Q: What does r2SCAN meta-GGA give for a calcium substitutional on yttrium (site 2 of 2) in hexagonal YInO3 (No. 185) (1 out of 6)?
A: The computed largest gap near E_F is 2.535 eV and the computed E_gap (HOMO-LUMO) is 0.000 eV.
In experiments on undoped YInO3 (P63cm), the band gap is 3.8 eV (powder, diffuse reflectance edge).

Q: What does optB86b-vdW give for the (100) surface of Sn1 Te5 (No. 10) (21.9 Å thick film)?
A: The computed E_g is 0.0 eV.

Q: What does PET-OMAD-S (machine-learned potential) give for the (100) surface of Cu2 Mg1 Y2 (No. 127) (3.8 Å thick film)?
A: The E_surf is 1.2 J/m².

Q: What does sX-LDA give for As4 Cd1 Si2 Zn1 (No. 82)?
A: The m_h* (harmonic average over directions) is 0.227 m0.

Q: What does HSE06 hybrid DFT give for the (0001) surface of Fe6Ga (R-3m) (17.1 Å film)?
A: The computed E_g is 0.0 eV.

Task: estimate the r2SCAN+D3(BJ) result for the (11-20) surface of Al1 C2 Mg1 V4 (No. 187) (4.4 Å thick film).
Answer: DOS within ~0.2 eV of E_F 0.623 states/eV per atom

Q: What does DFT-LDA give for the (100) surface of Cd2Zn3S4Se (Imm2) (7.9 Å film)?
A: The electron affinity is 4.2 eV.

Q: What does DSH give for a neutral antimony-on-silver antisite in Ag2 Cs3 K1 Sb2 (No. 6) (supercell size: 32 atoms)?
A: The computed largest gap near E_F is 1.625 eV and the computed E_gap (HOMO-LUMO) is 1.625 eV.

Q: What does HSE06 hybrid DFT give for As1 H1 Sr1 (No. 11)?
A: The V/N is 22 Å³/atom.

Q: What does r2SCAN meta-GGA give for Co3AgPd2Sb6 (R-3)?
A: The crystallographic density D_x is 8.987 g/cm3, the average nearest-neighbor distance is 2.596 Å, the unit-cell edge length a is 6.941 Å, the cell length c is 16.32 Å, the average nearest-neighbor distance around Pd (CN = 8) is 2.771 Å and the average nearest-neighbor distance around Ag (CN = 8) is 2.808 Å.

Q: What does r2SCAN meta-GGA give for Sb substituting for Sn (site 2 of 2) in SnGeO4 (Pmmm) (1 in 6) (remark: doubtful)?
A: The substitution energy is 2.0 eV.

Task: estimate the HSE06 hybrid DFT result for Nb2 Si2 Ti1 (No. 127).
Answer: computed E_g 0.0 eV